formula & symmetry & system & theory & remark & result & observed \\
\hline
SiMoN2 & P4/mmm & - & r²SCAN & - & near-Fermi-level density of states (DOS, window half-width ≈ 0.2 eV) 0.559 states/eV per atom; average v$_{F}$ 5.951 10⁵ m/s & - \\
CrMoB$_{8}$ & C2/m & +0.8% strain applied along the [010] axis & PET-OMat-S (machine-learned potential) & - & atomic volume 8.1 Å³/atom & - \\
YInSc$_{3}$N$_{5}$ & I4mm & - & PET-OMAD-S (machine-learned potential) & - & formation energy -1.54 eV/atom & - \\
Co$_{2}$PAs & Pmc2$_{1}$ & -2.4% (001) biaxial strain & PBEsol & - & a-axis length 3.255 angstrom; cell parameter along the b axis 5.510 angstrom; c-axis length 5.247 angstrom; ρ$_{calc}$ 7.896 g cm⁻³; ⟨d$_{NN}$⟩ 2.224 angstrom; shortest As–X distance (X in the first shell) 2.274 angstrom & - \\
GaIn$_{2}$ScO$_{6}$ & R3 & +0.75% (0001) biaxial strain & PBEsol & - & a-axis length 5.387 angstrom; c-axis length 14.07 angstrom; ρ$_{calc}$ 6.203 g cm⁻³; ⟨d$_{NN}$⟩ 2.050 angstrom; shortest Sc–X distance (X in the first shell) 2.088 angstrom; distance from scandium to the furthest atom in its first coordination sphere 2.179 angstrom & - \\
Hf$_{2}$N$_{2}$O & C2/c & -3% (001) biaxial strain & PBEsol & - & E$_{strain}$ 34.98 meV/atom; average in-plane stress (σ$_{xx}$ + σ$_{yy}$)/2 (tensile > 0) -15.42 GPa & - \\
ZnGe$_{2}$HfO$_{5}$ & P3m1 & - & PBE & - & computed bandgap energy 0.30 eV & - \\
NaLaPI & P4/mmm & - & PBE & - & m$_{e}$* 0.18 mₑ & - \\
SiGe$_{5}$N$_{8}$ & Pm & +3% (001) biaxial strain & PET-OMat-S (machine-learned potential) & - & E$_{strain}$ 22.55 meV/atom; average in-plane stress (σ$_{xx}$ + σ$_{yy}$)/2 (tensile > 0) 9.483 GPa & - \\
PtRuNi$_{2}$Si$_{4}$ & Pm & - & PBEsol & - & formation energy -0.64 eV/atom & - \\
PtWSe$_{4}$ & Pmn2$_{1}$ & in the unit cell of WSnSe$_{4}$ & PBEsol+SOC & - & near-Fermi-level density of states (DOS, window half-width ≈ 0.4 eV) 0.565 states/eV per atom & - \\
CrAgRbF$_{6}$ & Imma & - & r²SCAN & - & highest spin moment of any atom 2.710 μ_B & - \\
MoWTaP$_{3}$ & Amm2 & -1.2% strain applied along the [100] axis & PBEsol & - & distance from tungsten to the furthest atom in its first coordination sphere 2.457 angstrom; mean transverse normal strain 0.453 % & - \\
rock-salt InN & Fm$\bar{3}$m & - & PBE+rVV10L & - & atomic volume 12.9 Å³/atom & InN (P63mc): volume 15.39 Å³/atom (diffraction) \\
BiAuOSe & R3m & - & MACE-MPA-0 (machine-learned potential) & without LO-TO splitting & highest-frequency Γ mode without LO–TO splitting 260 cm⁻¹ & - \\
AlGaCu$_{2}$O$_{4}$ & P$\bar{3}$m1 & - & PBE+U & - & m$_{e}$* 0.41 mₑ & - \\
PtTaS$_{3}$Se & - & freestanding sheet, in-plane strain: +1%, biaxial & PBE & - & near-Fermi-level density of states (DOS, window half-width ≈ 0.2 eV) 0.632 states/eV per atom & - \\
Y$_{4}$MnFe$_{3}$Si$_{4}$ & P$\bar{4}$m2 & - & PET-OMat-S (machine-learned potential) & - & lowest q = 0 optical phonon frequency ν$_{opt}$ (minus sign if imaginary) 56.53 cm⁻¹ & - \\
ZrHgY$_{2}$O$_{6}$ & P2$_{1}$/c & - & MACE-MPA-0+D3(BJ) (machine-learned potential) & - & isotropic shear modulus μ (Hill approximation) 41.71 GPa; E$_{Hill}$ 104.9 GPa & - \\
Al$_{2}$B$_{4}$N$_{3}$Sb$_{3}$ & Amm2 & - & r²SCAN+rVV10 & - & atomic volume 16.8 Å³/atom & - \\
Ba2PbSnO6 & P4/mmm & - & r²SCAN & doubtful & near-Fermi-level density of states (DOS, window half-width ≈ 0.2 eV) 0.023 states/eV per atom & - \\
GaInP$_{2}$ & P3m1 & +1.6% (0001) biaxial strain & GFN1-xTB (tight binding) & - & atomic volume 24.7 Å³/atom & - \\
SnMg$_{2}$Se$_{3}$ & P$\bar{3}$m1 & - & HSEsol & - & computed lowest direct band-gap energy E$_{dir}$ 1.356 eV & - \\
AlCdS$_{2}$Cl & P2/m & - & PET-MAD-S 1.6 (machine-learned potential) & - & atomic volume 22.7 Å³/atom & - \\
GeTi3O8 & C2 & - & PBEsol & - & atomic volume 23.4 Å³/atom & - \\
MoTe$_{2}$ & Pa$\bar{3}$ & - & AM05 & - & near-Fermi-level density of states (DOS, window half-width ≈ 0.4 eV) 0.760 states/eV per atom; spin polarization P close to the Fermi level -35.94 %; highest spin moment of any atom 1.657 μ_B & - \\
VTaO$_{5}$ & I4mm & - & PBE & - & atomic volume 17.4 Å³/atom & VTaO5 (Pnma): volume 16.19 Å³/atom (diffraction) \\
ZnCdSe$_{2}$ & P3m1 & - & r²SCAN & - & computed lowest direct band-gap energy E$_{dir}$ 1.197 eV & ZnCdSe2 (alloy, F-43m): band gap 2.1 eV (experimental value quoted from Adachi's 2009 compilation) \\
hcp Nb & P6$_{3}$/mmc & - & LDA & - & near-Fermi-level density of states (DOS, window half-width ≈ 0.2 eV) 1.317 states/eV per atom; average v$_{F}$ 5.018 10⁵ m/s & - \\
Cr$_{2}$Co$_{2}$SrO$_{8}$ & R$\bar{3}$ & - & r²SCAN & - & highest spin moment of any atom 3.030 μ_B & - \\
NbW2Ge3Si3 & I4mm & -1% biaxial strain in the (100) plane & r²SCAN & - & c-axis length 24.11 angstrom; ρ$_{calc}$ 9.755 g cm⁻³; ⟨d$_{NN}$⟩ 2.637 angstrom; shortest W–X distance (X in the first shell) 2.635 angstrom; distance from tungsten to the furthest atom in its first coordination sphere 2.725 angstrom; perpendicular strain ε$_{⊥}$ along the (100) normal 0.830 % & - \\
Cd2ZnS3 & P3m1 & - & PBEsol & - & elastic stiffness constant C$_{33}$ 115.5 GPa; elastic stiffness constant C$_{44}$ 17.77 GPa; Voigt-Reuss-Hill Poisson ratio ν$_{VRH}$ 0.356; longitudinal wave speed c$_{L}$ in a polycrystal 4.457 km s⁻¹; transverse elastic wave velocity in the polycrystal 2.105 km s⁻¹; elastic-constant Debye temperature T$_{D}$ 248.4 K & - \\